First-principles data

When Ca₂RhSb₂ [No. 12] is calculated with r²SCAN+rVV10, the field gradient Vzz (Rh) is 5.68 ×10²¹ V/m² and the field gradient's asymmetry (Rh) is 0.31. When Na₂CuSi₄O₁₀ [No. 2] is calculated with r²SCAN+U, the field gradient Vzz (Cu) is -14.6 ×10²¹ V/m², the field gradient's asymmetry (Cu) is 0.11, the quadrupole coupling size (Cu) is 77.7 MHz and the highest NQR line (Cu) is 38.9 MHz. We ran DFT (r2SCAN) on SrNi₂Zn [No. 160] and found that its wavelength (dip in reflectance) is 610 nm and its reflectance (dip in reflectance) is 48 %. We ran DFT (r2SCAN) on Ta₅Nb₂V [No. 55] and found that its sizes of spin moments (with spin-orbit coupling, V) is 1.60 μB. We ran DFT (r2SCAN) on YAl₄Sn [No. 216] and found that its mean Bader charge (Y) is 1.47 e, its mean Bader charge (Al) is -0.30 e and its mean Bader charge (Sn) is -0.26 e. We ran DFT (r2SCAN) on Cu₃Ga₂ [No. 12] and found that its field gradient Vzz (Ga) is 2.38 ×10²¹ V/m², its field gradient's asymmetry (Ga) is 0.82, its quadrupole coupling size (Ga) is 9.84 MHz and its highest NQR line (Ga) is 5.44 MHz. When PtCuZn2 [Pmmn] is calculated with DFT (r2SCAN), the shear modulus is 42.2 GPa, the Young's modulus is 116 GPa, the Poisson ratio is 0.38, the density is 12 g/cm³, the hydrostatic bulk modulus is 159 GPa and the universal anisotropy index is 1.0. We ran DFT (r2SCAN) on UIrGa₅ [No. 123] and found that its sizes of spin moments (with spin-orbit coupling, U) is 1.99 μB. When Rb₂LiCaBr₅ [No. 36] is calculated with r²SCAN+rVV10, the electrons per atom (filled shells, Rb 4p) is 6.0, the band centre from the valence band top (filled shells, Rb 4p) is -8.87 eV, the electrons per atom (filled shells, Br 4p) is 5.8 and the band centre from the valence band top (filled shells, Br 4p) is -1.06 eV. When LaNiIrGe₂ [No. 129] is calculated with DFT (r2SCAN), the resistivity times mean free path along worst axis is 57.9 ×10⁻¹⁶ Ω m². When K₅InI₆ [No. 12] is calculated with r²SCAN+rVV10, the mean Bader basin volume (K) is 22.9 Å³, the mean Bader basin volume (In) is 33.4 Å³ and the mean Bader basin volume (I) is 60.9 Å³. When LaPd₄Bi₄ [No. 87] is calculated with r²SCAN+rVV10, the electrons per atom (filled shells, Bi 6s) is 1.8, the band centre from the Fermi level (filled shells, Bi 6s) is -11.04 eV, the electrons per atom (filled shells, Bi 6p) is 3.2 and the band centre from the Fermi level (filled shells, Bi 6p) is -3.01 eV. When TiCrAg [No. 129] is calculated with DFT (r2SCAN), the permittivity at 633 nm (ε1) is -3.1 and the permittivity at 633 nm (ε2) is 25. When BaCa2PtO5 [Immm] is calculated with DFT (r2SCAN), the theoretical least direct gap with spin-orbit coupling is 1.14 eV. Experimentally, ScRh3Si7 (R-3c) has a volume of 14.56 Å³/atom (diffraction). When ScRh3Si7 [R-3c] is calculated with DFT (r2SCAN), the volume is 14.6 Å³ per atom. We ran DFT (r2SCAN) on La₅NiAu₂ [No. 55] and found that its reflectance (450 nm) is 48 %, its reflectance (550 nm) is 64 %, its reflectance (633 nm) is 65 % and its reflectance (650 nm) is 65 %.